Calculated properties

## Pd₃CdPb₂ (#191)
r2SCAN results
net magnetization: 0.00 μB per atom

## CsLuInAsTe₂ (#63)
r2SCAN+rVV10 results
volume: 33.9 Å³ per atom

## Mo11Rh (Immm)
r2SCAN results
calculated density: 10.33 g cm⁻³
signed distance to the hull of all other phases (positive above): 85 meV/atom
cohesive energy Ec: 5.56 eV per atom
DOS at the Fermi level: 0.83 per eV per atom

## Li₄UO₅ (#87)
r2SCAN+rVV10 results
calculated density: 5.86 g cm⁻³
signed distance to the hull of all other phases (positive above): -33 meV/atom
cohesive energy Ec: 5.41 eV per atom

## GeCl₃ (#148)
HSE06 results
computed bandgap energy: 4.75 eV

## MgO (Pm-3m)
HSE06 results
formation enthalpy: -2.00 eV per atom
observed: MgO (Fm-3m): formation enthalpy = -601.23 kJ/mol, or -3.1157 eV/atom (298 K, combustion calorimetry)

## NaTaO₂ (#160)
r2SCAN results
net magnetization: 0.00 μB per atom

## NaPd₂Si₂ (#139)
r2SCAN results
calculated density: 5.72 g cm⁻³
cohesive energy Ec: 4.21 eV per atom
DOS at the Fermi level: 0.38 per eV per atom

## BaB₂Se₄ (#87)
r2SCAN+rVV10 results
calculated density: 4.84 g cm⁻³
signed distance to the hull of all other phases (positive above): 51 meV/atom
cohesive energy Ec: 4.48 eV per atom

## WSeS (tungsten sulfoselenide) (#164)
HSE06 results
computed direct band gap: 2.11 eV
observed: WSeS (alloy, P63/mmc): optical gap = 1.77 eV (1 layer, micro-photoluminescence peak)

## HfSiTe (hafnium silicon telluride) (#129)
r2SCAN+rVV10 results
formation enthalpy: -0.81 eV per atom

## NaCu2Si2 (I4/mmm)
r2SCAN results
volume: 15.6 Å³ per atom

## LiCdBS₃ (#174)
r2SCAN results
formation enthalpy: -0.84 eV per atom

## Ba5O4(O2) (Cm)
r2SCAN results
hydrostatic piezoelectric coefficient dh: 16.0 pC/N
largest shear piezoelectric strain constant: 50.4 pC/N
max. thickness-shear k²: 17.2 %

## TiOCl₂ (titanyl chloride) (#71)
HSE06 results
computed direct band gap: 3.03 eV

## Na3NbO4 (C2/m)
r2SCAN+rVV10 results
net magnetization: 0.00 μB per atom

## TiPd5Cd2 (I4/mmm)
r2SCAN results
formation enthalpy: -0.51 eV per atom

## Ba₁₀Te₈I₉Cl₃ (#75)
r2SCAN+rVV10 results
net magnetization: 0.00 μB per atom

## LiPt₂Ga (#225)
r2SCAN results
spectral width of the hyperbolic region: 0.00 eV
C* (CIE L*C*h): 5
CIELAB L*: 81
CIELAB a*: 0.00
CIE b*: 5
minimum plasma frequency over polarization directions: 6.73 eV

## Li₂BiSBr₃ (#156)
r2SCAN+D4 results
computed bandgap energy: 1.93 eV

## LiZnN (F-43m)
r2SCAN results
electron density-of-states effective mass: 0.15 mₑ
minimum directional electron effective mass: 0.16 mₑ
m*e along the heaviest axis: 0.16 mₑ
DOS effective mass md* for holes: 2.61 mₑ
smallest principal effective mass of holes: 0.87 mₑ
highest hole effective mass in any crystal direction: 0.87 mₑ

## Na₁₂MgTe₃F₈ (#217)
r2SCAN results
shear elastic modulus: 16 GPa
tensile modulus: 43 GPa

## LuHg₈Ga (#166), compare: mixture
PBE results
electronic band gap at the PBE level: 0.00 eV

## Cd₃SCl₄ (#156)
the Bethe-Salpeter equation (on r2SCAN's bands) results
Eb^BSE (lowest singlet exciton): 0.342 eV
energy of the first bright exciton relative to the lowest singlet exciton: 0.000 meV
total oscillator strength per unit volume of the lowest-energy bright exciton: 0.52 per nm³